{"compound": "tetragonal TaTi4Al5", "space_group": "P4/mmm", "method": "SevenNet-0 (machine-learned potential)", "elastic constant C44 [GPa]": 45.35, "Poisson's ratio (Hill average)": 0.400, "longitudinal speed of sound in a polycrystal [km/s]": 5.650, "transverse speed of sound in a polycrystal [km/s]": 2.307, "elastic Debye temperature [K]": 306.3}
{"compound": "tetragonal CeSnO4", "space_group": "P4/mmm", "system": "under biaxial strain of -4.5% in the (001) plane, other dimensions fixed", "method": "SevenNet-l3i5 (machine-learned potential)", "lowest optical phonon at the zone centre (negative if imaginary) [cm⁻¹]": -168.8}
{"compound": "hexagonal BaAl5", "space_group": "P6/mmm", "method": "r2SCAN meta-GGA", "volume [Å³/atom]": 22.9}
{"compound": "orthorhombic ordered K0.5Na0.5Mg0.25Zn0.75P", "space_group": "Fmm2", "method": "AM05", "energy of mixing from KNaMg2P2 and KNaZn2P2 in the P4mm structure [meV/atom]": 0.613}
{"compound": "tetragonal ordered Ca0.8Sr0.2O", "space_group": "I4/m", "method": "SOGGA", "remark": "doubtful", "hole mass (harmonic mean over directions) [m_e]": 0.822}
{"compound": "GaB3As2PSb", "space_group": "Cm", "method": "PET-OMat-S (machine-learned potential)", "shear modulus (Hill average) [GPa]": 70.80, "Young's modulus (Hill average) [GPa]": 172.6, "Poisson's ratio (Hill average)": 0.219, "Vickers hardness (empirical estimate) [GPa]": 10.69, "longitudinal speed of sound in a polycrystal [km/s]": 6.256, "transverse speed of sound in a polycrystal [km/s]": 3.754}
{"compound": "monoclinic SrYScTe4", "space_group": "P2/m", "system": "(001) plane strained biaxially by +0.8%", "method": "HSE06 hybrid DFT", "remark": "without LO-TO splitting", "highest zone-center phonon [cm-1]": 227}
{"compound": "hexagonal CaAg3B", "space_group": "P-6m2", "method": "r2SCAN meta-GGA", "volume [Å³/atom]": 18.5}
{"compound": "tetragonal Zr8Pt2CuNi", "space_group": "I4/mmm", "method": "HSE06 hybrid DFT", "volume [Å³/atom]": 19.5}
{"compound": "AlInN2", "space_group": "P-4m2", "system": "+1% uniaxial strain along [100]", "method": "HSE06 hybrid DFT", "calculated smallest direct gap [eV]": 2.213, "measured": "Al0.5In0.5N (alloy, wurtzite, P63mc): optical gap = 2.56 eV (film, sputtered on sapphire, degenerate n-type 10^20-10^21 cm-3, Burstein-Moss shifted)"}
{"compound": "trigonal La2Ag2SiGa", "space_group": "P3m1", "method": "PET-OMat-S (machine-learned potential)", "elastic constant C44 [GPa]": 24.44, "Poisson's ratio (Hill average)": 0.342, "longitudinal speed of sound in a polycrystal [km/s]": 3.683, "transverse speed of sound in a polycrystal [km/s]": 1.803, "elastic Debye temperature [K]": 207.9}
{"compound": "hexagonal LiIBr2", "space_group": "P6_3/mmc", "method": "DD-RSH-CAM", "calculated smallest direct gap [eV]": 2.509}
{"compound": "cuprite (Cu2O)", "system": "(111) plane strained biaxially by +1.5%", "method": "GGA-PBEsol", "remark": "without LO-TO splitting", "highest zone-center phonon [cm-1]": 653, "measured": "unstrained Cu2O (cuprite, Pn-3m): highest zone-centre phonon = 605 cm⁻¹ (single crystal, infrared reflectance with Kramers-Kronig transformation)"}
{"compound": "tetragonal ZnIn2ZrN4", "space_group": "I-4", "method": "r2SCAN meta-GGA", "calculated smallest direct gap [eV]": 2.059}
{"compound": "monoclinic BAl2N3", "space_group": "Cc", "method": "GGA-PBEsol", "calculated band gap [eV]": 2.80}
{"compound": "hexagonal Li3Ru", "space_group": "P6_3/mmc", "system": "keeping the Mg3Ru lattice", "method": "DFT-LDA", "calculated band gap [eV]": 0.00}
{"compound": "CaScCu2Ge2", "space_group": "P-3m1", "method": "GGA-PBEsol", "formation energy [eV/atom]": -0.61}
{"compound": "monoclinic PdNb2S4Se2", "space_group": "C2/m", "system": "under uniaxial strain of +1% in the [010] direction, other dimensions fixed", "method": "HSE12s", "calculated band gap [eV]": 0.00}
{"compound": "tetragonal MgNb2Rh3", "space_group": "P4/mmm", "method": "rSCAN", "remark": "doubtful: it includes the strain energy of another functional's geometry", "formation energy [eV/atom]": -0.46}
{"compound": "NbCo4Al", "space_group": "F-43m", "system": "-1.5% uniaxial strain along [001]", "method": "r2SCAN meta-GGA", "density [g/cm³]": 8.327, "mean distance to the nearest neighbour [Å]": 2.426, "shortest distance from Co to its first shell of neighbours [Å]": 2.290, "longest distance from Co to its first shell of neighbours [Å]": 2.357, "mean transverse strain [%]": 0.530}
{"compound": "hexagonal NbS", "space_group": "P-6m2", "system": "(10-10) plane strained biaxially by -2%", "method": "r2SCAN+rVV10", "density of states within about 0.2 eV of the Fermi level [states/eV per atom]": 0.565, "mean Fermi velocity [10⁵ m/s]": 5.949, "energy relative to the unstrained cell [meV/atom]": 14.92, "mean in-plane stress, positive in tension [GPa]": -7.812}
{"compound": "Ga3TeSe2", "space_group": "Cm", "system": "-0.5% biaxial strain in the (001) plane", "method": "HSE06+D3(BJ)", "calculated band gap [eV]": 1.32}
{"compound": "Ta2O5", "space_group": "Cmmm", "method": "HSE06 hybrid DFT", "lattice constant a [Å]": 3.836, "lattice constant b [Å]": 13.02, "lattice constant c [Å]": 3.849, "density [g/cm³]": 7.634, "mean distance to the nearest neighbour [Å]": 1.931, "shortest distance from Ta to its first shell of neighbours [Å]": 1.897, "measured": "Ta2O5 (rhombic): density = 8.2 g/cm³"}
{"compound": "tetragonal YZnSi", "space_group": "I4_1md", "method": "r2SCAN meta-GGA", "density [g/cm³]": 5.148, "mean distance to the nearest neighbour [Å]": 2.604, "lattice constant a [Å]": 4.069, "lattice constant c [Å]": 14.21, "mean distance from the Y site to its 12 nearest neighbours [Å]": 3.115}